Formula; Space group; System; experiment; Method; Remark; Result
orthorhombic MoS8W3; Pmm2; -; -; PBE+D3(BJ); -; volume 17.4 Å³/atom
tetragonal BaFPZn; P4/nmm; -; volume 20.42 Å³/atom (293 K, diffraction); DFT-PBE; -; volume 20.7 Å³/atom
B1 CHf; -; -0.5% biaxial strain parallel to (001); -; DFT-PBEsol; -; volume 12.1 Å³/atom
LaAuO2; P-6m2; -; -; DFT-PBE; -; "density 8.156 g/cm³; mean distance to the nearest neighbour 2.393 Å; lattice constant a 4.251 Å; lattice constant c 4.786 Å; mean distance from the Au site to its 5 nearest neighbours 2.430 Å"
RuRhAl2; P4/mmm; -; -; MACE-MPA-0 (machine-learned potential); without LO-TO splitting; highest zone-center phonon 327 cm-1
rhombohedral Bi2FeO6Sc; R3; -; -; SevenNet-0 (machine-learned potential); -; bulk modulus 79 GPa
rhombohedral K4NiPt; R-3m; +2% uniaxial deformation along [1-100]; -; DFT-PBEsol; -; volume 36.2 Å³/atom
tetragonal CuSi4Ti2Zn; P-4m2; -; -; RPBE; -; density of states within about 0.2 eV of the Fermi level 0.201 states/eV per atom
tetragonal BaO3Ti; P4mm; -0.5% uniaxial deformation along [100]; -; DFT (r2SCAN); doubtful; hole mass (harmonic mean over directions) 1.232 m_e
trigonal N3TiVZr; P3m1; -3% biaxial strain parallel to (11-20); -; MACE-MPA-0 (machine-learned potential); -; "energy relative to the unstrained cell 26.66 meV/atom; mean in-plane stress, positive in tension -15.05 GPa"
trigonal As2GaIn2P; P3m1; -; -; DFT-PBEsol; -; "shear modulus (Hill average) 31.76 GPa; Young's modulus (Hill average) 81.45 GPa; elastic constant C11 109.6 GPa; elastic constant C12 41.10 GPa; elastic constant C13 34.45 GPa; elastic constant C33 122.3 GPa"
CuAu-ordered AlGaN2; -; +1% biaxial strain parallel to (001); -; DFT-PBEsol; -; volume 11.0 Å³/atom
Pd2Fe3; I4/mmm; -; -; SevenNet-0 (machine-learned potential); -; formation energy -0.09 eV/atom
cubic AlCu2W; Fm-3m; -; -; MACE-MPA-0 (machine-learned potential); -; lowest optical phonon at the zone centre (negative if imaginary) 162.2 cm⁻¹
hexagonal Ga3In2Sc3; P-6m2; -; -; PW91; -; volume 21.6 Å³/atom
rhombohedral ReSTe; R3m; -; -; rVV10; -; "density of states within about 0.2 eV of the Fermi level 0.599 states/eV per atom; mean Fermi velocity 4.202 10⁵ m/s"
trigonal NdO3Y; P3m1; -; -; MACE-MPA-0 (machine-learned potential); -; volume 14.8 Å³/atom
monoclinic As2Mo; C2/m; -; a = 9.07, b = 3.3, c = 7.73 Å (powder, X-ray diffraction, on the paper's own axes); DFT-PBE; -; "density 7.902 g/cm³; mean distance to the nearest neighbour 2.565 Å; lattice constant a 9.149 Å; lattice constant b 3.330 Å; lattice constant c 7.769 Å; β of the conventional cell 119.2 °"
FeTaO4; F222; -; -; PBE+U; -; magnetic moment 0.00 μB/atom
tetragonal AgBiLaSb; P4/nmm; -; -; DFT-PBE; -; volume 27.9 Å³/atom
tetragonal MoO6W; P4mm; +3% [100] uniaxial strain, lateral dimensions fixed; -; DFT-PBEsol; doubtful: the gap is so narrow that the bands may be crossed or inverted; theoretical smallest direct gap 0.094 eV
zinc-blende CdS; F-43m; -1% biaxial strain parallel to (001); "unstrained CdS (hawleyite, F-43m): refractive index 2.5 (at 589 nm); unstrained CdS (zincblende, F-43m): electronic permittivity 5.27"; DFT-PBE; doubtful; "mean electronic relative permittivity 6.245; long-wavelength refractive index (mean over directions) 2.499"
trigonal BiTe; P-3m1; (0001) plane strained biaxially by +1.6%, remaining dimensions unchanged; -; PET-MAD-S 1.6+D3(BJ) (machine-learned potential); -; "energy relative to the unstrained cell 4.274 meV/atom; mean in-plane stress, positive in tension 1.160 GPa"
cubic La2O7Si2; Fd-3m; -; La2O7Si2 (P-1): volume 13.17 Å³/atom (diffraction); DFT-PBE; -; volume 11.6 Å³/atom
NiMn; R-3m; -3% biaxial strain in the (0001) plane; -; DFT-PBE; -; "density of states within about 0.2 eV of the Fermi level 1.540 states/eV per atom; mean Fermi velocity 2.988 10⁵ m/s"
monoclinic AlGaO6Sc2; Cm; +2.4% biaxial strain parallel to (010); -; DFT-PBE; -; electron effective mass 0.54 m_e
monoclinic BrClCoH4O2; Cm; -; -; PBE+U; doubtful; hole mass (harmonic mean over directions) 1.255 m_e
rhombohedral In4P3Sb; R3m; -; -; GFN1-xTB (tight binding); -; volume 28.2 Å³/atom
TaMoSe4; P-6m2; +3% biaxial strain in the (0001) plane; -; PBE+D3(BJ); without LO-TO splitting; highest zone-center phonon 318 cm-1
monoclinic Al2GaIn2Sb5; C2; -; -; DFT-PBEsol; -; "density 5.162 g/cm³; mean distance to the nearest neighbour 2.685 Å; lattice constant a 14.01 Å; lattice constant b 6.283 Å; lattice constant c 9.911 Å; β of the conventional cell 134.8 °"
LaFeO3; P-3m1; -; -; AM05; -; theoretical band gap 0.24 eV
ZrS2; -; sheet, +1.5% uniaxial strain along a shortest lattice vector, other dimensions held; -; SCAN; -; ionization potential 6.84 eV